With PBE+U, we obtain for monoclinic Cr₂F₂O₄Se (space group C2/c, No. 15) a largest on-site spin moment of 3.750 μB.
With HSE06, we obtain for tetragonal S₈TaV (space group P422, No. 89) (on the lattice of TaNbS8) (remark: doubtful) a largest on-site spin moment of 1.666 μB.
Calculations on Ti3VO8 (space group P-4m2) with RPBE yield a largest on-site spin moment of 0.982 μB.
Calculations on BaFe2P2O8 (space group P-1) (+2.4% uniaxial strain along [010]) with HSEsol yield a largest on-site spin moment of 3.679 μB. Experimentally, unstrained BaFe2P2O8 (R-3) has an ordered moment of 5 μB (for Fe, powder neutron diffraction).
Calculations on orthorhombic AuCoIn₂ (space group Cmmm, No. 65) with PBE (remark: doubtful) yield a largest on-site spin moment of 1.165 μB.
With PBE, we obtain for Mn4FeGe3 (space group P-31m) a largest on-site spin moment of 3.090 μB.
Calculations on cubic lead ferrotantalate (Pb₂FeTaO₆) (space group Fm3̄m, No. 225) (+2% uniaxial strain along [111]) with PBEsol (remark: not the ground state) yield a largest on-site spin moment of 4.003 μB and a uniaxial stress σ (positive in tension) of 4.093 GPa. Experiment gives unstrained Pb2FeTaO6 (alloy, R3m) an ordered moment of 3.08 μB (for Fe, 10 K, neutron powder diffraction).
With PBE+U, we obtain for orthorhombic BaCo₄InO₇ (space group Cmc2₁, No. 36) a largest on-site spin moment of 2.910 μB.